compound & symmetry & system & theory & atomic volume [Å^3/atom] & expt. \\
\hline
PbGe8C & R3m & - & PBEsol & 22.2 & - \\
InGaZnO4 & R3m & +1.5% uniaxial strain along [1-100] & PET-OMat-S (machine-learned potential) & 12.2 & - \\
Cu2ZnSnS4 & P-42m & -3.6% biaxial strain in the (001) plane & r2SCAN & 19.2 & unstrained Cu2ZnSnS4 (I-4): volume = 20.02 Å³/atom (293 K, diffraction) \\
W$_3$Pt$_6$Co$_2$Cu & Cmmm & - & r2SCAN & 14.5 & - \\